First-principles data

r2SCAN meta-GGA gives Lu2CuS4 (Fd-3m) a calculated band gap of 0.00 eV. r2SCAN meta-GGA gives Na3Cu3As2 (R-3m) a volume of 19.3 Å³/atom. r2SCAN+rVV10 predicts that La2AcTl (P4/mmm) has an energy above competing phases of 46 meV/atom and a states at Fermi level of 1.05 per eV per atom. r2SCAN meta-GGA predicts that BaTl2In2 (I4/mmm) has a formation energy of -0.37 eV/atom. r2SCAN+rVV10 predicts that BaAg2SnAs (I4mm) has an energy above competing phases of 43 meV/atom and a states at Fermi level of 0.25 per eV per atom. r2SCAN meta-GGA predicts that WNiOs2 (Cmcm) has a magnetic moment of 0.00 μB/atom. r2SCAN meta-GGA predicts that MgTaN2 (P6_3/mmc) has a least plasma energy over polarisations of 1.70 eV, a share of sunlight that a flat surface absorbs of 60 %, a transmittance of daylight through a film 200 nm thick of 19 % and a ratio of the second-greatest to the greatest of the three principal plasma energies of 1. r2SCAN meta-GGA predicts that HfN (P6_3/mmc) has a volume of 12.1 Å³/atom. As measured, HfN (Fm-3m) has a volume of 11.53 Å³/atom (diffraction). DD-RSH-CAM with spin-orbit coupling gives famatinite-type InGa3P4 (I-42m) a calculated excess of the least direct gap over the band gap by DD-RSH-CAM of 0.00 eV. r2SCAN meta-GGA gives Chevrel-phase LuMo6Se8 a formation energy of -0.80 eV/atom. r2SCAN meta-GGA gives Mg2PdB2 (P-6m2) a density of 4.77 g/cm³, an energy above competing phases of 102 meV/atom, a cohesive energy of 4.27 eV/atom and a states at Fermi level of 0.28 per eV per atom. r2SCAN meta-GGA predicts that Na2TiO3 (C2/m) has a density of 3.53 g/cm³ and a cohesive energy of 5.21 eV/atom. Experiment gives Na2TiO3 (phase not stated) a density of 3.19 g/cm³.